Relaxed structures from a DFT study of interstitial Ta in MoTe2 (P63/mmc)

They can include metastable forms and reference structures, such as a clean host or a free molecule. Learned potentials proposed many of the starting structures, and made any amorphous part.

A periodic cell (Mo18TaTe36, charge +3, net moment 2 μB), relaxed in r2SCAN+rVV10:
55
Lattice="10.6266 0 0 5.3133 9.2029 0 0 0 14.1809" pbc="T T T"
Ta 15.936 9.201 0.002
Te 5.31 1.025 1.774
Te 8.838 1.055 1.834
Te 3.539 4.094 1.77
Te 7.088 4.096 1.762
Te 10.63 4.104 1.781
Te 5.33 7.134 1.839
Te 8.867 7.159 1.784
Te 12.396 7.161 1.783
Te 1.784 1.03 1.859
Mo 3.564 2.063 3.575
Mo 7.057 2.06 3.573
Mo 10.618 2.083 3.612
Mo 5.308 5.083 3.572
Mo 8.849 5.11 3.576
Mo 12.403 5.112 3.578
Mo 7.111 8.157 3.615
Mo 10.627 8.188 3.58
Mo 14.146 8.172 3.596
Te 1.787 1.036 5.383
Te 5.315 1.035 5.381
Te 8.839 1.035 5.382
Te 3.547 4.093 5.381
Te 7.08 4.091 5.376
Te 10.628 4.115 5.389
Te 5.31 7.144 5.383
Te 8.874 7.152 5.392
Te 12.398 7.162 5.383
Te 3.542 2.042 8.792
Te 7.064 2.051 8.782
Te 10.63 2.061 8.79
Te 5.311 5.087 8.786
Te 8.86 5.112 8.8
Te 12.392 5.109 8.795
Te 7.101 8.168 8.79
Te 10.624 8.167 8.794
Te 14.153 8.167 8.791
Mo 1.792 1.031 10.576
Mo 5.312 1.014 10.594
Mo 8.829 1.047 10.557
Mo 3.537 4.092 10.597
Mo 7.09 4.092 10.598
Mo 10.632 4.118 10.604
Mo 5.323 7.12 10.561
Mo 8.881 7.144 10.602
Mo 12.375 7.139 10.6
Te 10.611 2.063 12.335
Te 7.098 8.153 12.341
Te 14.158 8.174 12.312
Te 3.543 2.041 12.391
Te 7.074 2.044 12.389
Te 5.31 5.099 12.392
Te 8.851 5.107 12.413
Te 12.4 5.109 12.407
Te 10.629 8.178 12.402

A periodic cell (Mo18TaTe36, charge +1), relaxed in r2SCAN+rVV10:
55
Lattice="10.6266 0 0 5.3133 9.2029 0 0 0 14.1809" pbc="T T T"
Te 10.601 4.169 1.526
Te 8.787 1.158 1.608
Te 7.219 4.067 1.595
Te 5.494 7.051 1.631
Te 8.961 7.126 1.636
Te 5.301 1.071 1.718
Te 12.394 7.26 1.748
Te 1.689 1.029 1.849
Te 3.56 4.188 1.827
Mo 3.568 2.062 3.53
Mo 7.027 2.17 3.53
Mo 10.459 2.432 3.531
Mo 5.728 5.018 3.529
Mo 8.927 5.091 3.528
Mo 12.051 5.109 3.529
Mo 14.223 6.477 3.529
Mo 7.314 7.973 3.528
Mo 10.551 8.244 3.526
Ta 15.444 9.039 3.528
Te 1.69 1.028 5.211
Te 3.56 4.189 5.236
Te 5.302 1.067 5.34
Te 12.394 7.264 5.304
Te 5.495 7.051 5.427
Te 8.962 7.126 5.418
Te 8.788 1.158 5.45
Te 7.219 4.067 5.466
Te 10.601 4.17 5.533
Te 3.54 2.05 8.812
Te 7.082 2.042 8.837
Te 10.635 2.045 8.83
Te 5.317 5.107 8.832
Te 8.862 5.116 8.843
Te 12.41 5.122 8.831
Te 7.1 8.186 8.828
Te 10.639 8.188 8.829
Te 14.186 8.182 8.83
Mo 1.785 1.03 10.619
Mo 5.308 1.033 10.62
Mo 8.868 1.028 10.622
Mo 3.551 4.09 10.62
Mo 7.091 4.092 10.62
Mo 10.643 4.094 10.621
Mo 5.332 7.16 10.62
Mo 8.872 7.171 10.62
Mo 12.415 7.17 10.622
Te 3.54 2.05 12.425
Te 7.082 2.043 12.405
Te 10.637 2.044 12.41
Te 5.318 5.108 12.409
Te 8.862 5.115 12.4
Te 12.409 5.12 12.411
Te 7.099 8.186 12.413
Te 10.637 8.187 12.413
Te 14.186 8.18 12.414

A periodic cell (Mo18TaTe36, charge +1, net moment 2 μB), relaxed in r2SCAN+rVV10:
55
Lattice="10.6266 0 0 5.3133 9.2029 0 0 0 14.1809" pbc="T T T"
Te 10.596 4.177 1.521
Te 8.823 1.176 1.61
Te 7.21 4.053 1.611
Te 5.511 7.037 1.648
Te 8.961 7.12 1.626
Te 5.296 1.077 1.722
Te 12.376 7.27 1.74
Te 1.7 1.018 1.82
Te 3.533 4.2 1.827
Mo 3.534 2.06 3.529
Mo 7.048 2.136 3.529
Mo 10.561 2.427 3.53
Mo 5.682 4.989 3.53
Mo 8.916 5.094 3.529
Mo 12.022 5.135 3.529
Mo 14.201 6.493 3.531
Mo 7.344 8.002 3.528
Mo 10.542 8.234 3.526
Ta 15.473 9.035 3.529
Te 1.7 1.018 5.239
Te 3.531 4.198 5.235
Te 5.296 1.074 5.333
Te 12.374 7.271 5.315
Te 8.82 1.173 5.447
Te 7.211 4.051 5.449
Te 5.511 7.037 5.411
Te 8.961 7.122 5.43
Te 10.594 4.177 5.537
Te 7.083 2.042 8.837
Te 10.637 2.047 8.832
Te 3.54 2.051 8.814
Te 5.317 5.105 8.83
Te 8.859 5.117 8.843
Te 12.41 5.125 8.831
Te 7.096 8.185 8.828
Te 10.637 8.187 8.83
Te 14.186 8.181 8.828
Mo 1.785 1.03 10.619
Mo 5.309 1.032 10.62
Mo 8.869 1.028 10.622
Mo 3.55 4.091 10.62
Mo 7.089 4.09 10.621
Mo 10.643 4.098 10.62
Mo 5.331 7.158 10.62
Mo 8.87 7.171 10.621
Mo 12.414 7.172 10.622
Te 7.083 2.041 12.405
Te 10.638 2.047 12.408
Te 3.54 2.05 12.424
Te 5.317 5.106 12.411
Te 8.859 5.115 12.399
Te 12.409 5.122 12.411
Te 7.096 8.185 12.413
Te 10.636 8.187 12.413
Te 14.186 8.18 12.415

A periodic cell (Mo18TaTe36, charge -1), relaxed in r2SCAN+rVV10:
55
Lattice="10.6266 0 0 5.3133 9.2029 0 0 0 14.1809" pbc="T T T"
Te 10.584 4.157 1.541
Te 7.202 4.035 1.602
Te 5.53 7.029 1.632
Te 5.257 1.112 1.685
Te 8.787 1.134 1.681
Te 9.006 7.117 1.655
Te 1.694 1.01 1.827
Te 3.528 4.217 1.837
Te 12.397 7.308 1.777
Mo 3.551 2.066 3.529
Mo 6.957 2.137 3.53
Mo 10.533 2.41 3.53
Mo 5.712 5.001 3.53
Mo 8.901 5.053 3.531
Mo 12.02 5.144 3.53
Mo 14.232 6.485 3.532
Mo 7.365 7.967 3.527
Mo 10.576 8.351 3.528
Ta 15.568 8.974 3.53
Te 1.694 1.009 5.23
Te 3.523 4.215 5.226
Te 12.395 7.308 5.283
Te 5.256 1.112 5.373
Te 8.785 1.132 5.378
Te 5.53 7.031 5.429
Te 9.005 7.119 5.401
Te 7.203 4.034 5.458
Te 10.582 4.156 5.518
Te 7.086 2.041 8.83
Te 10.63 2.046 8.823
Te 3.535 2.055 8.816
Te 5.317 5.105 8.829
Te 8.859 5.119 8.84
Te 12.405 5.126 8.824
Te 7.096 8.186 8.825
Te 10.637 8.19 8.827
Te 14.185 8.181 8.823
Mo 1.777 1.031 10.619
Mo 5.31 1.035 10.62
Mo 8.867 1.028 10.621
Mo 3.544 4.097 10.62
Mo 7.09 4.088 10.621
Mo 10.641 4.095 10.619
Mo 5.331 7.158 10.62
Mo 8.869 7.174 10.62
Mo 12.413 7.171 10.62
Te 7.085 2.04 12.411
Te 10.632 2.046 12.415
Te 3.535 2.054 12.421
Te 5.317 5.106 12.412
Te 8.86 5.116 12.402
Te 12.404 5.124 12.415
Te 7.095 8.187 12.415
Te 10.637 8.19 12.414
Te 14.184 8.18 12.417

A periodic cell (Mo18TaTe36, charge -3), relaxed in r2SCAN+rVV10:
55
Lattice="10.6266 0 0 5.3133 9.2029 0 0 0 14.1809" pbc="T T T"
Ta 3.525 1.777 0.477
Te 3.558 4.082 1.748
Te 7.117 4.112 1.81
Te 10.61 4.102 1.794
Te 5.293 7.117 1.801
Te 12.418 7.118 1.803
Te 8.856 7.203 1.839
Te 1.507 0.979 1.854
Te 5.548 0.999 1.85
Te 8.857 1.058 1.915
Mo 3.56 1.955 3.602
Mo 5.371 5.106 3.627
Mo 8.875 5.12 3.621
Mo 12.328 5.1 3.632
Mo 7.006 8.147 3.629
Mo 14.167 8.114 3.611
Mo 10.695 8.16 3.623
Mo 7.119 2.157 3.71
Mo 10.564 2.184 3.72
Te 3.541 4.037 5.336
Te 5.322 1.027 5.413
Te 8.851 1 5.444
Te 1.765 1.051 5.399
Te 5.298 7.136 5.433
Te 12.415 7.141 5.424
Te 8.856 7.2 5.381
Te 7.118 4.168 5.471
Te 10.604 4.168 5.49
Te 10.594 2.044 8.706
Te 7.114 2.071 8.713
Te 5.343 5.126 8.734
Te 12.375 5.133 8.723
Te 10.628 8.143 8.711
Te 7.064 8.157 8.699
Te 3.539 2.047 8.801
Te 8.863 5.128 8.871
Te 14.168 8.174 8.853
Mo 1.642 0.944 10.492
Mo 5.445 0.94 10.491
Mo 3.537 4.244 10.511
Mo 8.853 1.109 10.562
Mo 10.724 4.022 10.565
Mo 7.024 4.053 10.576
Mo 5.398 7.125 10.571
Mo 12.316 7.119 10.562
Mo 8.836 7.301 10.571
Te 3.544 2.038 12.093
Te 8.875 5.131 12.287
Te 14.161 8.18 12.309
Te 7.061 2.038 12.392
Te 10.647 2.019 12.396
Te 5.306 5.108 12.392
Te 12.41 5.115 12.398
Te 7.09 8.243 12.427
Te 10.619 8.222 12.41

A periodic cell (Mo18TaTe36, charge -3, net moment 2 μB), relaxed in r2SCAN+rVV10:
55
Lattice="10.6266 0 0 5.3133 9.2029 0 0 0 14.1809" pbc="T T T"
Ta 3.493 2.034 0.492
Te 1.576 0.911 1.831
Te 5.473 0.959 1.808
Te 7.106 4.101 1.806
Te 10.624 4.087 1.812
Te 3.568 4.271 1.827
Te 5.327 7.141 1.848
Te 8.853 7.152 1.827
Te 12.387 7.154 1.827
Te 8.846 1.039 1.875
Mo 3.553 2.029 3.569
Mo 8.863 5.098 3.628
Mo 14.152 8.146 3.618
Mo 7.106 2.126 3.67
Mo 10.577 2.108 3.676
Mo 5.408 5.116 3.666
Mo 12.327 5.138 3.65
Mo 7.092 8.103 3.675
Mo 10.616 8.126 3.653
Te 1.797 1.039 5.383
Te 5.292 1.032 5.385
Te 8.842 1.005 5.432
Te 3.544 4.065 5.363
Te 8.864 7.132 5.449
Te 12.402 7.159 5.44
Te 7.129 4.113 5.476
Te 10.612 4.109 5.463
Te 5.3 7.153 5.451
Te 10.597 2.04 8.688
Te 7.106 2.058 8.706
Te 5.348 5.117 8.714
Te 12.372 5.127 8.711
Te 7.064 8.165 8.696
Te 10.635 8.151 8.702
Te 3.541 2.041 8.806
Te 8.868 5.122 8.886
Te 14.168 8.183 8.853
Mo 5.452 0.933 10.506
Mo 1.624 0.953 10.498
Mo 3.542 4.244 10.504
Mo 8.855 1.127 10.559
Mo 7.005 4.026 10.57
Mo 10.74 3.992 10.566
Mo 5.398 7.114 10.556
Mo 12.314 7.118 10.552
Mo 8.848 7.319 10.564
Te 3.542 2.038 12.061
Te 8.872 5.125 12.268
Te 14.167 8.18 12.289
Te 7.063 2.038 12.406
Te 10.646 2.016 12.418
Te 5.304 5.098 12.396
Te 12.416 5.11 12.394
Te 7.066 8.217 12.404
Te 10.639 8.193 12.404

A periodic cell (Mo18TaTe36, charge +5), relaxed in r2SCAN+rVV10:
55
Lattice="10.6266 0 0 5.3133 9.2029 0 0 0 14.1809" pbc="T T T"
Ta 15.926 9.198 0.34
Te 5.315 1.033 1.727
Te 1.931 1.119 1.726
Te 8.692 1.121 1.75
Te 3.548 4.094 1.719
Te 7.089 4.096 1.685
Te 10.632 4.133 1.699
Te 8.892 7.15 1.701
Te 12.365 7.143 1.697
Te 5.312 6.97 1.751
Mo 10.634 2.05 3.442
Mo 7.091 8.189 3.442
Mo 3.582 2.075 3.534
Mo 7.028 2.102 3.534
Mo 5.329 5.032 3.535
Mo 8.829 5.101 3.503
Mo 12.408 5.112 3.511
Mo 10.63 8.189 3.513
Mo 14.149 8.174 3.45
Te 1.757 1.02 5.28
Te 8.873 1.028 5.271
Te 10.626 4.073 5.285
Te 5.321 7.174 5.268
Te 8.834 7.173 5.288
Te 12.421 7.175 5.303
Te 5.318 1.021 5.35
Te 3.538 4.103 5.356
Te 7.103 4.104 5.374
Te 3.538 2.041 8.841
Te 7.076 2.044 8.842
Te 5.311 5.103 8.844
Te 10.624 2.054 8.857
Te 8.872 5.119 8.865
Te 12.372 5.117 8.867
Te 10.621 8.149 8.869
Te 7.093 8.17 8.857
Te 14.16 8.171 8.862
Mo 1.787 1.029 10.642
Mo 5.312 1.015 10.644
Mo 8.839 1.038 10.64
Mo 3.536 4.092 10.645
Mo 5.322 7.135 10.643
Mo 7.1 4.098 10.652
Mo 10.624 4.093 10.686
Mo 8.858 7.15 10.686
Mo 12.399 7.153 10.684
Te 3.545 2.043 12.435
Te 7.071 2.043 12.438
Te 5.31 5.095 12.439
Te 14.214 8.203 12.445
Te 10.624 1.99 12.452
Te 8.843 5.101 12.474
Te 12.403 5.101 12.453
Te 7.042 8.2 12.457
Te 10.627 8.181 12.45

A periodic cell (Mo18TaTe36, charge -2, net moment 1 μB), relaxed in r2SCAN+rVV10:
55
Lattice="10.6266 0 0 5.3133 9.2029 0 0 0 14.1809" pbc="T T T"
Te 12.263 7.08 1.547
Te 10.64 4.186 1.562
Te 8.949 7.127 1.556
Te 8.821 1.096 1.714
Te 5.357 7.092 1.706
Te 1.804 1.049 1.769
Te 5.329 1.006 1.76
Te 3.524 4.125 1.759
Te 7.163 4.146 1.772
Mo 3.585 2.078 3.529
Mo 7.058 2.085 3.53
Mo 10.589 2.482 3.531
Mo 5.32 5.079 3.529
Mo 12.265 5.137 3.53
Mo 9.049 5.227 3.528
Mo 7.449 7.92 3.528
Mo 13.679 7.886 3.531
Mo 10.582 8.061 3.53
Ta 15.845 9.137 3.528
Te 1.805 1.046 5.288
Te 5.329 1.003 5.297
Te 8.819 1.095 5.343
Te 3.526 4.12 5.302
Te 7.164 4.145 5.287
Te 5.351 7.094 5.353
Te 10.637 4.19 5.498
Te 8.949 7.127 5.502
Te 12.26 7.087 5.513
Te 3.546 2.048 8.813
Te 10.628 2.045 8.825
Te 7.08 2.05 8.811
Te 5.314 5.106 8.811
Te 8.847 5.11 8.834
Te 12.406 5.11 8.833
Te 7.083 8.183 8.825
Te 10.627 8.19 8.835
Te 14.174 8.183 8.835
Mo 1.781 1.033 10.62
Mo 5.317 1.041 10.619
Mo 8.852 1.044 10.621
Mo 3.56 4.087 10.62
Mo 7.071 4.084 10.62
Mo 10.63 4.091 10.62
Mo 5.327 7.144 10.62
Mo 8.858 7.163 10.621
Mo 12.398 7.16 10.621
Te 3.545 2.049 12.425
Te 7.079 2.049 12.426
Te 10.628 2.044 12.417
Te 5.316 5.106 12.428
Te 8.848 5.108 12.407
Te 12.406 5.108 12.408
Te 7.083 8.183 12.414
Te 10.627 8.19 12.409
Te 14.174 8.183 12.408

A periodic cell (Mo18TaTe36, net moment 1 μB), relaxed in r2SCAN+rVV10:
55
Lattice="10.6266 0 0 5.3133 9.2029 0 0 0 14.1809" pbc="T T T"
Te 10.591 4.165 1.535
Te 8.787 1.143 1.648
Te 7.212 4.05 1.607
Te 5.519 7.039 1.637
Te 8.981 7.127 1.641
Te 5.277 1.089 1.704
Te 1.695 1.026 1.839
Te 3.545 4.206 1.83
Te 12.383 7.271 1.756
Mo 3.561 2.071 3.53
Mo 6.99 2.143 3.53
Mo 10.496 2.42 3.529
Mo 5.71 5.006 3.531
Mo 8.919 5.091 3.528
Mo 12.044 5.117 3.53
Mo 14.218 6.491 3.532
Mo 7.345 7.977 3.528
Mo 10.562 8.29 3.527
Ta 15.525 9.011 3.529
Te 1.694 1.025 5.22
Te 3.544 4.204 5.235
Te 12.382 7.272 5.301
Te 5.278 1.087 5.354
Te 8.786 1.14 5.408
Te 5.519 7.04 5.425
Te 8.982 7.127 5.414
Te 7.215 4.049 5.453
Te 10.59 4.164 5.522
Te 7.084 2.042 8.834
Te 10.632 2.045 8.826
Te 3.538 2.052 8.813
Te 5.317 5.106 8.83
Te 8.86 5.118 8.841
Te 12.406 5.123 8.828
Te 7.096 8.187 8.827
Te 10.638 8.189 8.829
Te 14.185 8.181 8.826
Mo 1.781 1.032 10.619
Mo 5.309 1.034 10.62
Mo 8.867 1.027 10.621
Mo 3.548 4.093 10.619
Mo 7.09 4.09 10.62
Mo 10.642 4.095 10.62
Mo 5.331 7.159 10.62
Mo 8.87 7.172 10.62
Mo 12.414 7.17 10.621
Te 7.084 2.042 12.408
Te 10.634 2.045 12.412
Te 3.538 2.052 12.424
Te 5.317 5.107 12.41
Te 8.861 5.116 12.4
Te 12.407 5.121 12.412
Te 7.096 8.187 12.413
Te 10.637 8.188 12.413
Te 14.185 8.179 12.416

A periodic cell (Mo18TaTe36, charge +2, net moment 1 μB), relaxed in r2SCAN+rVV10:
55
Lattice="10.6266 0 0 5.3133 9.2029 0 0 0 14.1809" pbc="T T T"
Te 10.604 4.183 1.513
Te 8.818 1.191 1.56
Te 7.216 4.067 1.609
Te 5.486 7.058 1.647
Te 8.945 7.125 1.62
Te 5.315 1.058 1.733
Te 12.386 7.254 1.731
Te 1.696 1.02 1.827
Te 3.55 4.183 1.823
Mo 3.538 2.05 3.53
Mo 7.088 2.14 3.53
Mo 10.528 2.431 3.53
Mo 5.697 5.008 3.53
Mo 8.926 5.104 3.529
Mo 12.031 5.124 3.528
Mo 14.204 6.479 3.53
Mo 7.32 8.002 3.529
Mo 10.533 8.196 3.526
Ta 15.372 9.071 3.527
Te 1.696 1.02 5.233
Te 3.55 4.182 5.238
Te 5.315 1.054 5.323
Te 12.384 7.256 5.323
Te 5.486 7.058 5.413
Te 8.946 7.123 5.437
Te 8.819 1.187 5.495
Te 7.217 4.065 5.453
Te 10.606 4.181 5.545
Te 3.542 2.049 8.811
Te 7.082 2.041 8.839
Te 10.641 2.046 8.835
Te 5.317 5.108 8.83
Te 8.862 5.114 8.842
Te 12.413 5.122 8.832
Te 7.1 8.184 8.828
Te 10.638 8.186 8.828
Te 14.187 8.182 8.83
Mo 1.79 1.027 10.62
Mo 5.307 1.03 10.619
Mo 8.871 1.03 10.623
Mo 3.554 4.089 10.62
Mo 7.091 4.092 10.619
Mo 10.644 4.097 10.621
Mo 5.333 7.159 10.619
Mo 8.873 7.17 10.62
Mo 12.415 7.17 10.621
Te 3.542 2.049 12.426
Te 7.08 2.043 12.402
Te 10.641 2.045 12.407
Te 5.319 5.107 12.41
Te 8.861 5.114 12.4
Te 12.412 5.12 12.411
Te 7.1 8.184 12.412
Te 10.637 8.186 12.413
Te 14.187 8.179 12.413

A periodic cell (Mo18TaTe36, charge +4, net moment 1 μB), relaxed in r2SCAN+rVV10:
55
Lattice="10.6266 0 0 5.3133 9.2029 0 0 0 14.1809" pbc="T T T"
Ta 15.933 9.199 0.009
Te 7.089 4.096 1.738
Te 1.785 1.033 1.814
Te 5.3 1.019 1.761
Te 8.841 1.085 1.795
Te 3.53 4.09 1.754
Te 10.63 4.121 1.763
Te 5.357 7.12 1.8
Te 8.884 7.151 1.767
Te 12.378 7.152 1.771
Mo 7.05 2.059 3.545
Mo 5.305 5.077 3.544
Mo 14.15 8.172 3.537
Mo 3.55 2.057 3.556
Mo 10.622 2.096 3.58
Mo 8.841 5.105 3.565
Mo 12.401 5.105 3.571
Mo 7.125 8.155 3.58
Mo 10.623 8.191 3.576
Te 8.844 1.03 5.341
Te 5.311 7.149 5.34
Te 1.776 1.03 5.36
Te 5.313 1.042 5.37
Te 3.552 4.092 5.369
Te 7.073 4.087 5.362
Te 10.628 4.112 5.381
Te 8.869 7.153 5.384
Te 12.42 7.173 5.363
Te 3.523 2.031 8.809
Te 7.071 2.05 8.79
Te 10.628 2.054 8.83
Te 5.312 5.091 8.793
Te 8.868 5.117 8.815
Te 12.386 5.111 8.806
Te 7.096 8.172 8.831
Te 10.626 8.159 8.806
Te 14.163 8.172 8.814
Mo 1.79 1.031 10.63
Mo 5.316 1.012 10.597
Mo 8.816 1.048 10.593
Mo 3.538 4.097 10.602
Mo 7.098 4.098 10.609
Mo 10.635 4.121 10.633
Mo 5.318 7.108 10.594
Mo 8.888 7.147 10.632
Mo 12.39 7.146 10.62
Te 3.559 2.05 12.401
Te 7.056 2.052 12.405
Te 10.587 2.072 12.377
Te 5.31 5.082 12.409
Te 8.851 5.107 12.435
Te 12.41 5.111 12.42
Te 7.091 8.128 12.38
Te 10.639 8.185 12.414
Te 14.157 8.171 12.361

A periodic cell (Mo18TaTe36, charge +4, net moment 1 μB), relaxed in r2SCAN+rVV10:
55
Lattice="10.6266 0 0 5.3133 9.2029 0 0 0 14.1809" pbc="T T T"
Te 5.301 0.996 1.73
Te 8.855 0.999 1.72
Te 1.76 1.052 1.724
Te 12.391 7.133 1.734
Te 3.556 4.095 1.769
Te 7.074 4.062 1.789
Te 10.6 4.089 1.774
Te 5.299 7.141 1.766
Te 8.847 7.14 1.756
Mo 7.084 1.946 3.545
Mo 3.537 2.027 3.549
Mo 7.074 8.235 3.511
Mo 10.646 8.165 3.544
Mo 14.115 8.188 3.549
Mo 10.598 2.02 3.556
Mo 5.298 5.088 3.603
Mo 8.846 5.091 3.59
Mo 12.387 5.106 3.562
Te 7.085 3.903 5.31
Te 5.276 7.249 5.287
Te 8.869 7.236 5.292
Te 1.766 1.043 5.354
Te 5.294 0.985 5.352
Te 8.857 0.992 5.381
Te 3.513 4.064 5.362
Te 10.636 4.069 5.361
Te 12.387 7.141 5.36
Ta 7.057 6.021 6.916
Te 3.563 2.026 8.839
Te 10.632 2.021 8.828
Te 12.41 5.104 8.833
Te 7.096 2.004 8.857
Te 5.349 5.08 8.904
Te 8.84 5.082 8.878
Te 7.094 8.129 8.854
Te 10.644 8.162 8.858
Te 14.172 8.163 8.852
Mo 1.789 1.012 10.616
Mo 8.878 1.004 10.647
Mo 3.532 4.072 10.627
Mo 10.66 4.075 10.619
Mo 5.322 1.005 10.653
Mo 7.109 4.03 10.682
Mo 8.885 7.148 10.658
Mo 12.414 7.129 10.652
Mo 5.309 7.16 10.662
Te 3.533 2.032 12.433
Te 10.656 2.034 12.426
Te 5.312 5.085 12.442
Te 8.886 5.084 12.446
Te 12.404 5.077 12.445
Te 7.098 8.175 12.44
Te 7.098 1.997 12.469
Te 10.637 8.155 12.454
Te 14.174 8.161 12.455

A periodic cell (Mo18TaTe36, net moment 1 μB), relaxed in r2SCAN+rVV10 with forces of up to 0.10 eV/Å left:
55
Lattice="10.6266 0 0 5.3133 9.2029 0 0 0 14.1809" pbc="T T T"
Te 5.295 1.031 1.741
Te 3.526 4.097 1.735
Te 7.065 4.098 1.738
Te 10.609 4.099 1.744
Te 8.839 7.164 1.745
Te 12.375 7.164 1.748
Te 1.757 1.037 1.758
Te 8.831 1.035 1.756
Te 5.291 7.158 1.755
Mo 3.528 2.056 3.537
Mo 7.055 2.055 3.538
Mo 10.602 2.055 3.539
Mo 5.29 5.107 3.537
Mo 8.831 5.115 3.537
Mo 12.38 5.112 3.537
Mo 7.064 8.181 3.538
Mo 10.602 8.188 3.539
Mo 14.143 8.184 3.538
Te 1.758 1.035 5.319
Te 5.294 1.032 5.335
Te 8.832 1.033 5.323
Te 3.525 4.098 5.337
Te 7.065 4.098 5.337
Te 10.608 4.1 5.33
Te 5.293 7.157 5.32
Te 8.839 7.163 5.332
Te 12.377 7.163 5.328
Te 6.898 8.299 8.607
Te 10.546 1.974 8.696
Te 14.185 8.3 8.669
Te 3.415 2.09 8.825
Te 7.003 2.093 8.829
Te 12.344 5.149 8.826
Te 10.574 8.3 8.841
Te 8.752 5.117 8.852
Te 5.218 5.208 8.872
Mo 1.617 1.022 10.626
Mo 8.831 1.035 10.624
Mo 5.209 1.152 10.625
Mo 10.563 3.73 10.624
Mo 3.466 4.111 10.626
Mo 6.966 4.109 10.625
Mo 10.567 6.212 10.626
Mo 5.231 7.357 10.626
Mo 12.706 7.436 10.627
Ta 8.381 7.455 10.629
Te 3.416 2.089 12.427
Te 7.003 2.092 12.42
Te 8.751 5.117 12.399
Te 12.344 5.15 12.426
Te 5.218 5.207 12.381
Te 10.572 8.303 12.409
Te 10.544 1.976 12.553
Te 6.896 8.301 12.646
Te 14.185 8.301 12.582

A periodic cell (Mo18TaTe36, charge +5), relaxed in r2SCAN+rVV10 with forces of up to 0.17 eV/Å left:
55
Lattice="10.6266 0 0 5.3133 9.2029 0 0 0 14.1809" pbc="T T T"
Ta 15.935 9.197 0.057
Te 5.312 1.031 1.721
Te 1.845 1.072 1.731
Te 8.778 1.075 1.733
Te 3.544 4.093 1.716
Te 7.09 4.095 1.681
Te 10.634 4.124 1.711
Te 5.314 7.064 1.734
Te 12.373 7.149 1.713
Te 8.887 7.155 1.716
Mo 3.56 2.062 3.519
Mo 7.056 2.082 3.512
Mo 10.627 2.077 3.49
Mo 5.327 5.07 3.512
Mo 8.831 5.098 3.506
Mo 12.409 5.111 3.519
Mo 7.106 8.171 3.487
Mo 10.632 8.195 3.523
Mo 14.136 8.164 3.489
Te 1.766 1.024 5.297
Te 5.32 1.038 5.333
Te 8.858 1.029 5.289
Te 3.551 4.096 5.333
Te 7.089 4.095 5.339
Te 10.625 4.091 5.311
Te 5.316 7.162 5.288
Te 8.848 7.163 5.31
Te 12.411 7.168 5.324
Te 3.533 2.038 8.841
Te 8.858 5.11 8.847
Te 10.62 8.158 8.849
Te 7.087 2.043 8.855
Te 10.622 2.045 8.874
Te 5.314 5.109 8.858
Te 12.383 5.108 8.851
Te 7.085 8.171 8.876
Te 14.17 8.177 8.871
Mo 5.307 1.008 10.646
Mo 1.804 1.041 10.663
Mo 8.831 1.036 10.67
Mo 3.531 4.091 10.651
Mo 7.108 4.105 10.665
Mo 10.615 4.116 10.672
Mo 5.314 7.126 10.672
Mo 8.874 7.13 10.671
Mo 12.387 7.147 10.664
Te 10.628 2.087 12.447
Te 7.127 8.157 12.448
Te 14.126 8.155 12.448
Te 3.561 2.05 12.453
Te 7.055 2.046 12.451
Te 5.305 5.083 12.457
Te 8.85 5.107 12.491
Te 12.398 5.109 12.458
Te 10.628 8.176 12.454
